{"formula": "BeZnS2", "sg": "P-6m2", "xc": "LDA", "electron effective mass m* [m₀]": 0.27}
{"formula": "ZnTe", "sg": "P63mc", "case": "uniaxial strain ∥ [11-20]: -0.75%", "xc": "HSE06@PBE", "computed VBM–CBM gap [eV]": 2.24, "measured": "unstrained ZnTe (zinc blende, F-43m): band gap 2.25 eV"}
{"formula": "RuSi", "sg": "P63/mmc", "xc": "LDA", "electronic DOS in a window of about ±0.2 eV centered on the Fermi energy [states/eV per atom]": 0.543, "mean Fermi speed [10⁵ m/s]": 2.379}
{"formula": "CuPt-ordered In0.5Ga0.5P", "case": "under biaxial strain of -3.6% in the (10-10) plane, other dimensions fixed", "xc": "GFN1-xTB (tight binding)", "remark": "without LO-TO splitting", "highest phonon wavenumber at q = 0 (without LO–TO splitting) [1/cm]": 395, "measured": "unstrained In0.5Ga0.5P (alloy, F-43m): highest zone-centre phonon 372 cm⁻¹ (infrared transmission)"}
{"formula": "rock-salt TlBr", "sg": "Fm-3m", "case": "+1.2% uniaxial strain along [001]", "xc": "PET-OMAD-S (machine-learned potential)", "strain energy per atom [meV per atom]": 0.717, "applied uniaxial stress (σ > 0 for tension) [GPa]": 0.520}
{"formula": "ordered InTe0.5S0.5", "sg": "P2/m", "xc": "PBE", "crystal density [g/cm^3]": 5.383, "mean NN distance [Å]": 2.660}
{"formula": "Sr2TiSnO6", "sg": "I4/m", "case": "-2.4% biaxial strain in the (001) plane", "xc": "optB88-vdW", "remark": "doubtful", "hole effective mass m_h* harmonically averaged over directions [m₀]": 2.352}
{"formula": "Ag2TaNbO6", "sg": "R3", "xc": "HSE06@PBE", "computed direct band gap [eV]": 3.740}
{"formula": "ordered Zn0.5Cd0.5Se", "sg": "P3m1", "xc": "HSE06", "computed VBM–CBM gap [eV]": 1.67, "measured": "Zn0.5Cd0.5Se (alloy, F-43m): band gap 2.1 eV (experimental value quoted from Adachi's 2009 compilation)"}
{"formula": "GeTiO4", "sg": "F-43m", "xc": "PBE+U", "computed VBM–CBM gap [eV]": 4.33}
{"formula": "HfZrTi2Se8", "sg": "Amm2", "xc": "PBE", "remark": "doubtful", "electronic DOS in a window of about ±0.4 eV centered on the Fermi energy [states/eV per atom]": 0.322}
{"formula": "CrNbTe4", "case": "sheet", "xc": "HSE06", "maximum local spin moment [μB]": 3.256}
{"formula": "InGaAlP3", "sg": "P3m1", "case": "P3m1-type order, 0% pairs of dissimilar atoms", "xc": "GFN1-xTB (tight binding)", "mean atomic volume [Å3/atom]": 23.1}
{"formula": "Li2InGaO4", "sg": "P2/m", "xc": "MACE-MPA-0 (machine-learned potential)", "wavenumber of the lowest-lying optical phonon at the Brillouin zone centre (negative if imaginary) [1/cm]": 28.87}
{"formula": "NaAs", "sg": "F-43m", "xc": "BLYP", "computed VBM–CBM gap [eV]": 0.00}
{"formula": "ZnSiPBi", "sg": "R3m", "case": "P = 1.5 GPa", "xc": "AM05", "mean atomic volume [Å3/atom]": 23.8}
{"formula": "cubic perovskite LaFeO3", "case": "P = 2 GPa", "xc": "PBE", "unit-cell edge length a [Å]": 3.862, "crystal density [g/cm^3]": 6.999, "mean NN distance [Å]": 2.091, "measured": "LaFeO3 (perovskite, Pnma) at ambient pressure: density 6.631 g/cm³ (from unit-cell volume)"}
{"formula": "GaAlO3", "sg": "Imma", "xc": "PBEsol", "B_0 [GPa]": 211}
{"formula": "Ru2GeSi", "sg": "P21", "case": "on the lattice of Ni2GeSi", "xc": "PBE", "remark": "doubtful: the gap is so narrow that the bands may be crossed or inverted", "computed VBM–CBM gap [eV]": 0.04, "measured": "unstrained RuSi0.5Ge0.5 (alloy, P213): band gap 0.2 eV (electrical transport)"}
{"formula": "WCrP4", "sg": "Cm", "xc": "PBE", "wavenumber of the lowest-lying optical phonon at the Brillouin zone centre (negative if imaginary) [1/cm]": 203.1}
{"formula": "In3Na5O4", "sg": "Pmm2", "xc": "PBEsol", "electronic DOS in a window of about ±0.4 eV centered on the Fermi energy [states/eV per atom]": 0.133}
{"formula": "LaReFeSi2", "sg": "Imma", "xc": "PBE", "ΔE_f [eV atom⁻¹]": -0.47}
{"formula": "BiInSb2Te6", "case": "sheet", "xc": "PBE", "remark": "doubtful", "EA [eV]": 4.56}
{"formula": "CoCu3", "sg": "R-3m", "xc": "AM05", "net magnetic moment μ [μ_B/atom]": 0.36}